DFT results

* VMnIr2 [P4/mmm], neutral Mn vacancy, 32-atom cell, from the pure elements: GGA-PBEsol E_form 2.80 eV
* Y4ON [F222]: optPBE-vdW (remark: doubtful: it includes the strain energy of another functional's geometry) energy of mixing ΔE_mix (reference states: Y₂O and Y₂N, both in space group I41/amd) -12.39 meV atom⁻¹
* W₃Mo₃Cr₂N₈ (tungsten molybdenum chromium nitride) [#156], C_N defect (site 8 of 8), 12.5% C: r²SCAN lattice parameter a 2.820 Å, length of lattice vector c 22.33 Å, avg. dopant–NN distance (6 neighbors) 2.103 Å, lattice volume change on a per-atom basis 0.264 %
* Sc₂Cu₂Si₃ (scandium copper silicide) [#11], neutral Cu_Sc defect (12-fold site), 28-atom cell: r²SCAN average nearest-neighbor outward relaxation at the defect site -0.030 Å, maximum host-atom displacement 0.108 Å
* ScInSe₂ (scandium indium selenide) [#160], Br_Se defect (site 2 of 2), 1 in 14: r²SCAN lattice parameter a 3.863 Å, length of lattice vector c 24.82 Å, avg. dopant–NN distance (3 neighbors) 2.814 Å
* Ge₅Si₉C₂ [#25], As_Ge defect (next to 1 C), 1 in 20: HSE electronic DOS in a window of about ±0.4 eV centered on the Fermi energy 0.081 states/eV per atom
* AgLiMnAsTe4 [I-4]: PBEsol+DMFT largest lasting magnetic moment of any d shell in the paramagnetic regime 4.606 μ_B, highest instantaneous on-site magnetic moment of the d electrons 4.654 μ_B
* Mg₂ZnCoF₈ (magnesium zinc cobalt fluoride) [#2]: SevenNet-0 (machine-learned potential) volume 11.8 Å³ per atom
* YAuO (yttrium gold oxide) [#129], Zr_Y defect, 1 in 8: r²SCAN lattice parameter a 3.811 Å, length of lattice vector c 7.186 Å, avg. dopant–NN distance (4 neighbors) 2.062 Å, lattice volume change on a per-atom basis -2.099 %
* HfTi₃Ga₂ intermetallic [#26], neutral Ti_Ga defect (next to 1 Hf and 8 Ti), 24-atom cell: HSE electronic DOS in a window of about ±0.4 eV centered on the Fermi energy 0.717 states/eV per atom
* SiO₂ [#72], Cd_Si defect (site 2 of 2), 8.33% Cd: GGA-PBEsol optical reflectivity at a wavelength of 589 nm 2.599 %, index of refraction n for 589 nm light 1.363, imaginary part of the refractive index at 589 nm 0.118, index of refraction n for 193 nm light 1.730, imaginary part of the refractive index at 193 nm 0.070
* CdZn₂S₃ (cadmium zinc sulfide) [#44], neutral V_Zn defect, 30-atom cell, from the pure elements: PET-OMat-S (machine-learned potential) E_form 4.19 eV
* CdHg₂SeTe₂ [#36]: PET-MAD-S 1.6 (machine-learned potential) formation energy from the elements -0.36 eV/atom
* 4H-SiC [#186]: DD-RSH-CAM calculated widest DOS gap near the Fermi level E_F 3.494 eV, calculated occupied-unoccupied gap 3.494 eV; vs experiment: band gap 3.26 eV (4H polytype)
* Sc₅SiSe₂S₂ [#12]: HSE formation energy from the elements -1.73 eV/atom
* Mg₂SnSiN₄ [#4], C_N defect (site 4 of 4), 1 in 16: PET-OMat-S (machine-learned potential) substitution energy E_sub 3.58 eV
* AgCu₂BiF₈ (silver copper bismuth fluoride) [#82], neutral V_Cu defect (site 1 of 2), 24-atom cell, from the pure elements: r²SCAN (remark: doubtful) E_form 3.10 eV
* Sn₃Ge₄Si₅ [#6], neutral Ge_Si defect (site 3 of 5), 24-atom cell, from the pure elements: PET-MAD-S 1.6 (machine-learned potential) E_form -0.08 eV
* Ba₂Au₃ intermetallic [#166]: WC electronic DOS in a window of about ±0.2 eV centered on the Fermi energy 0.508 states/eV per atom
* (100)-oriented LaNiGeN surface [#129], 5.7 Å film: DFT-LDA electronic DOS in a window of about ±0.2 eV centered on the Fermi energy 0.480 states/eV per atom
* FeCoPt intermetallic [#107], (100) face, 4.0 Å film: HSE calculated band gap E_g 0.00 eV
* TaNbV₂O₆ (tantalum niobium vanadium oxide) [#146], Mo_V defect (site 1 of 2), 1 in 8: r²SCAN substitution energy E_sub 2.18 eV
* MnFeAl intermetallic [#107]: GGA-PBEsol magnetization M 0.06 μB per atom
* Co₃Pd₄Ni intermetallic [#187], Ag_Pd defect (site 2 of 2), 25% Ag: DFT-LDA electronic DOS in a window of about ±0.4 eV centered on the Fermi energy 1.095 states/eV per atom, near-E_F spin polarization -65.32 %, total spin moment m_s of the cell 7.076 μ_B, max. atomic spin moment m_s 1.898 μ_B